First-principles data

compound, space group, case, method, remark, result, experiment
InGa5P3As3, P3m1, at 1.5 GPa, WC, -, hole conductivity effective mass (directional harmonic mean) 0.103 m_e, -
CaMnO2, C2/m, -0.8% biaxial strain in the (001) plane, PBE, -, volume 12.3 Å³ per atom, -
Cs4PCl, P-6m2, -, PET-MAD-S 1.6 (machine-learned potential), -, stiffness matrix element C44 8.09 GPa; Poisson's ratio from the Hill-averaged bulk and shear moduli 0.314; aggregate compressional wave velocity VP 2.238 km s⁻¹; transverse wave speed cT in a polycrystalline solid 1.164 km s⁻¹; Debye temperature derived from elastic moduli 113.2 K, -
ordered Hg0.5Zn0.5S, P-3m1, -, r²SCAN+D3(BJ), -, effective mass of electrons 0.12 m_e, -
Pt3Cd3Zn2, Pmm2, -, PBEsol, -, computed electronic band gap 0.00 eV, -
ScZrTaV, Pmm2, +0.75% biaxial strain in the (001) plane, r2SCAN, -, DOS within ~0.2 eV of EF 0.991 states/eV per atom; average vF 3.246 10⁵ m/s, -
InGaN2, P3m1, -, r²SCAN+rVV10, -, computed minimum direct energy gap 0.649 eV, "In0.5Ga0.5N (alloy, wurtzite, P63mc): band gap 1.75 eV (film, 295 K, optical absorption)"
ordered NaLiSe0.5Te0.5, P4mm, -, revPBE, doubtful: it includes the strain energy of another functional's geometry, ΔHf -1.03 eV per atom, -
FeNbSe4, P-6m2, +1.5% uniaxial strain along [11-20], rev-vdW-DF2, -, DOS within ~0.2 eV of EF 0.733 states/eV per atom; spin polarization near EF -15.92 %; largest local spin magnetic moment μ_spin 1.597 μ_B; energy relative to the unstrained structure 1.551 meV/atom; uniaxial stress (tension positive) 1.656 GPa, -
TiMnB, Fmmm, -, PBE, -, DOS within ~0.2 eV of EF 0.764 states/eV per atom, -
Al2Sn2O7, C2/m, -, PBEsol, doubtful: it relaxed to a cell whose proportions differ from the given one's by over 8%, ΔHf -2.06 eV per atom, -
Na4Li2FeO4, P4_2/nmc, -, PBE+U, -, largest local spin magnetic moment μ_spin 3.710 μ_B, -